Calculated properties

Q: What does r²SCAN+rVV10 give for orthorhombic Rb2SnO2 [P212121, orthorhombic]?
A: The magnetization M is 0.00 Bohr magnetons per atom.

Q: What does r²SCAN+rVV10 give for monoclinic Pr2(CN2)3 [C2/m, monoclinic]?
A: The shear modulus is 34 GPa and the Young's modulus E is 92 GPa.

Q: What does rev-vdW-DF2 give for hexagonal Hf3SiC2 [P63/mmc, hexagonal]?
A: The density is 11.23 g/cm3, the ΔE vs. competing phases is 32 meV atom⁻¹ and the electronic DOS g(EF) is 0.28 per eV per atom.

Q: What does Boltzmann equation in r²SCAN+U give for cubic EuCu3O4 [Pm-3n, cubic] (remark: without scattering by electrons or spins; metallic, and in good metals electrons carry most of the heat; the lattice part leaves out scattering by electrons, so may be too high)?
A: The κ_lat anisotropy ratio (max/min) at 300 K from BTE calculations using r2SCAN with a Hubbard U correction is 1.00, the lattice thermal conductivity along the least conductive direction at 300 K (BTE, r2SCAN+U) is 5.33 W m⁻¹ K⁻¹ and the r2SCAN+U BTE lattice thermal conductivity κ_lat at 300 K, averaged over x, y and z is 5.33 W m⁻¹ K⁻¹.

Q: What does r²SCAN+rVV10, with independent particles give for orthorhombic Y3BeGe2 [Pnma, orthorhombic] (gap: HSE06, wavelength: 193, period: 100, width: 30, height: 150)?
A: The optical constant n of the film at a wavelength of 193 nm is 1.64 and the extinction coefficient κ of the film at a wavelength of 193 nm is 2.23.

Task: estimate the HSE06 result for orthorhombic CuInSeS [I212121, orthorhombic].
Answer: calculated minimum direct band gap 1.06 eV, calculated band gap with SOC 1.03 eV, density 5.19 g/cm3 and ΔE vs. competing phases 6 meV atom⁻¹
In the lab, CuInSeS (I-42d) shows a band gap of 1.25 eV (powder, diffuse reflectance).

Q: What does r2SCAN give for rhombohedral VRu4Ga3 [R-3m, rhombohedral]?
A: The shear modulus is 112 GPa and the Young's modulus E is 290 GPa.

Q: What does r2SCAN give for C40 TaSi2?
A: The bulk modulus B is 196 GPa.
In experiments on it, the bulk modulus is 192.5 GPa (295 K, resonant ultrasound spectroscopy).

Q: What does r2SCAN give for tetragonal SrMgZnSn2 [P4/nmm, tetragonal]?
A: The average volume per atom is 26.0 A^3/atom.

Q: What does r2SCAN give for orthorhombic SrPrAl3O7 [Cmm2, orthorhombic]?
A: The average volume per atom is 13.4 A^3/atom.

Q: What does r²SCAN+rVV10 give for the (210) face of orthorhombic DyAsTe [Pnma, orthorhombic]?
A: The surface energy γ is 0.96 J m-2.

Task: estimate the r2SCAN result for orthorhombic Ho3Pd4Ge4 [Immm, orthorhombic].
Answer: r2SCAN plasma frequency 3.07 eV, Drude relaxation time at 300 K 7.2 fs, temperature coefficient of the phonon-limited resistivity at 300 K 0.352 % per K, resistivity anisotropy ρ_max/ρ_min 1.87 and minimum eigenvalue of the electron-phonon resistivity tensor ρe-ph at 300 K 50.54 μΩ·cm

Task: estimate the Boltzmann equation in the hybrid HSE06 result for trigonal ordered ZnSe0.5S0.5 [P3m1, trigonal] (temperature: 300).
Answer: average lattice thermal conductivity at 300 K from the Boltzmann transport equation (HSE06) 16.82 W m⁻¹ K⁻¹, min. principal κL (300 K, BTE, HSE06) 16.56 W m⁻¹ K⁻¹, HSE06 Boltzmann-transport lattice thermal conductivity anisotropy (highest/lowest direction) at 300 K 1.02, mean frequency-normalised phonon linewidth at 300 K from HSE06 Boltzmann transport 1.63 % and wave-like tunneling fraction of κL at 300 K from the Boltzmann transport equation with HSE06 0.42 %

Task: estimate the r2SCAN result for Lu6WO12 [R-3].
Answer: maximum directional lattice thermal conductivity at 300 K from the Boltzmann transport equation with r2SCAN 4.87 W m⁻¹ K⁻¹

Task: estimate the Boltzmann equation in PET-OMat, on a structure that the potential relaxed and DFT didn't result for rhombohedral Sc3VO6 [R-3, rhombohedral] (temperature: 300) (remark: without scattering by spins).
Answer: mean LTC at 300 K (phonon Boltzmann equation, machine-learned force field) 10.47 W m⁻¹ K⁻¹, lattice thermal conductivity along the most conductive direction at 300 K from the Boltzmann transport equation with a machine-learned potential 10.61 W m⁻¹ K⁻¹, lowest principal lattice thermal conductivity (LTC) at 300 K from a phonon BTE calculation with a machine learning potential (MLP) 10.18 W m⁻¹ K⁻¹, max-to-min anisotropy ratio of the phonon thermal conductivity at 300 K from BTE calculations with a machine-learned force field 1.04, average isotopically pure lattice thermal conductivity at 300 K (BTE, machine-learning potential) 10.47 W m⁻¹ K⁻¹ and lattice thermal conductivity along the a axis at 300 K from the Boltzmann transport equation with a machine learning interatomic potential 10.61 W m⁻¹ K⁻¹

Task: estimate the r2SCAN result for the (103) face of tetragonal Zn2OS [I-42d, tetragonal].
Answer: surface energy γ 0.83 J m-2

Task: estimate the r²SCAN+rVV10 result for orthorhombic Mn3Pd7 [Cmmm, orthorhombic].
Answer: photon-energy span of the hyperbolic band 0.00 eV, C* (CIE L*C*h) 1, L* 81, CIELAB a* -1, b* component in CIE L*a*b* color space 0.0 and smallest principal value of ħω_p 3.58 eV

Task: estimate the HSE06 result for orthorhombic Cl [Cmce, orthorhombic].
Answer: calculated minimum direct band gap 4.31 eV, density 1.61 g/cm3 and ΔE vs. competing phases -34 meV atom⁻¹
As measured, Cl (solid, Cmce) has a density of 2.09 g/cm³ (solidified gas).

Task: estimate the r2SCAN result for tetragonal Hf2TiO6 [P42/mnm, tetragonal].
Answer: shear modulus 112 GPa and Young's modulus E 289 GPa

Task: estimate the HSE06 result for clinosafflorite (CoAs2).
Answer: calculated minimum direct band gap 0.39 eV
Measurements on it find a band gap of 0.35 eV (thermal gap, approximate).

Task: estimate the r²SCAN+rVV10 result for monoclinic SrP3 [C2/m, monoclinic].
Answer: density 3.40 g/cm3, ΔE vs. competing phases -43 meV atom⁻¹ and energy of cohesion 3.95 eV/atom

Task: estimate the r2SCAN result for orthorhombic Tb2Rh3Sn5 [Cmc21, orthorhombic].
Answer: average volume per atom 21.0 A^3/atom

Task: estimate the r2SCAN result for Ru2SiB2 [Cmmm].
Answer: average volume per atom 10.2 A^3/atom

Q: What does r2SCAN give for orthorhombic Li3SbS4 [Pmn21, orthorhombic]?
A: The E_form is -0.99 eV/atom.